Calculated properties

## sulvanite-type copper tantalum selenide (space group P-43m), +2.4% [111] uniaxial strain
LDA+U results
calculated E_gap: 1.6 eV
experiment: unstrained Cu3TaSe4 (P-43m): band gap = 2.43 eV (powder, optical absorption)

## Ga6Fe6Hf (space group Immm)
DFT (LDA) results
length of lattice vector a: 4.863 Å
cell parameter along the b axis: 8.113 Å
unit-cell parameter c: 8.362 Å
theoretical density: 9.381 g/cm³
mean NN distance: 2.467 Å
min. Fe–1NN distance: 2.419 Å

## Cs3BrI2 (space group I4/mmm), (001) biaxial strain, ε = -2.25%
SevenNet-l3i5 (machine-learned potential) results
atomic volume: 55 A^3/atom

## ordered InSb0.25P0.75 (space group P-43m)
GFN1-xTB (tight binding) results
Voigt–Reuss–Hill shear modulus: 15.04 GPa
Young's modulus (Voigt–Reuss–Hill average): 41.75 GPa
elastic stiffness constant C11: 78.52 GPa
elastic stiffness constant C12: 54.09 GPa
elastic stiffness constant C44: 17.28 GPa
Voigt-Reuss-Hill Poisson ratio ν_VRH: 0.388

## RhCo (space group P-6m2)
DFT-PBE results
formation energy from the elements: 0.0 eV per atom

## MnP-type nickel monosilicide (space group Pnma)
revTPSS results
DOS within ~0.4 eV of E_F: 0.264 states/eV per atom

## WNbSi4 (space group Cmme)
PET-OMAD-S (machine-learned potential) results
atomic volume: 14 A^3/atom

## layered lithium niobite, (11-20) biaxial strain, ε = +1%
DFT-PBEsol results
length of lattice vector a: 2.910 Å
unit-cell parameter c: 10.49 Å
theoretical density: 5.727 g/cm³
mean NN distance: 2.118 Å
min. O–1NN distance: 2.115 Å
maximum distance from O to its first-shell neighbors: 2.142 Å
experiment: unstrained LiNbO2 (P63/mmc): a = 2.9, c = 10.46 Å (experimental value quoted from earlier work)

## ordered Ga0.5Al0.5P (space group P-4m2)
DFT-PBEsol results
length of lattice vector a: 3.860 Å
unit-cell parameter c: 10.89 Å
theoretical density: 3.246 g/cm³
mean NN distance: 2.361 Å

## Co3Rb2S4 (space group Fmmm)
SevenNet-0 (machine-learned potential) results
bulk modulus B_0: 22 GPa

## AuCuSn2 (space group P-31m)
PET-OMat-S (machine-learned potential) results
elastic stiffness constant C44: 34.60 GPa
Voigt-Reuss-Hill Poisson ratio ν_VRH: 0.288
polycrystalline P-wave velocity: 3.479 km s⁻¹
transverse wave speed c_T in a polycrystalline solid: 1.899 km s⁻¹
θ_D from elastic constants: 225.9 K

## NiCrBAs (space group Pm), at 6 GPa
DFT-PBE results
DOS within ~0.2 eV of E_F: 0.621 states/eV per atom

## ordered Ge0.375Si0.625 (space group Cmm2)
Tersoff (force field) results
remark: without LO-TO splitting
highest phonon wavenumber at q = 0 (without LO–TO splitting): 515 cm⁻¹

## InSc5N6 (space group P2/m), (001) biaxial strain, ε = +2.4%
DFT-PBE results
effective mass of electrons: 0.30 m_e

## BST50 (BaSrTi2O6) (space group P4/mmm), (110) biaxial strain, ε = -2%
DFT-PBE results
effective mass of electrons: 0.57 m_e

## Ge2Sc2Te5 (space group Cm)
PET-OMat-S (machine-learned potential) results
remark: without LO-TO splitting
highest phonon wavenumber at q = 0 (without LO–TO splitting): 209 cm⁻¹

## Zr2PbBaO6 (space group Amm2), (001) biaxial strain, ε = +3%
DFT-PBEsol results
atomic volume: 15 A^3/atom

## Zr3Pb2BaO9 (space group Amm2)
HSE06@PBE results
calculated lowest direct bandgap: 4.513 eV

## GaLaSe3 (space group Imma)
PBE+D3(BJ) results
remark: doubtful: it includes the strain energy of another functional's geometry
E − E(R-3c): 7.54 meV atom⁻¹

## AlGa3InSb5 (space group Imm2), (001) biaxial strain, ε = -1.2%
DFT-PBE results
atomic volume: 31 A^3/atom

## Mn3FeP4O16 (space group Pm)
DFT (r2SCAN) results
maximum local spin moment: 4.170 Bohr magnetons

## HfPtSi2 (space group Pmn21)
DFT-PBE results
DOS within ~0.2 eV of E_F: 0.300 states/eV per atom

## Ti3SrBa2O9 (space group Cm)
DFT (r2SCAN) results
min. Sr–1NN distance: 2.707 Å
maximum distance from Sr to its first-shell neighbors: 2.930 Å

## NiIrCo2As2 (space group P-62m), (0001) biaxial strain, ε = -2%
MACE-MPA-0 (machine-learned potential) results
atomic volume: 13 A^3/atom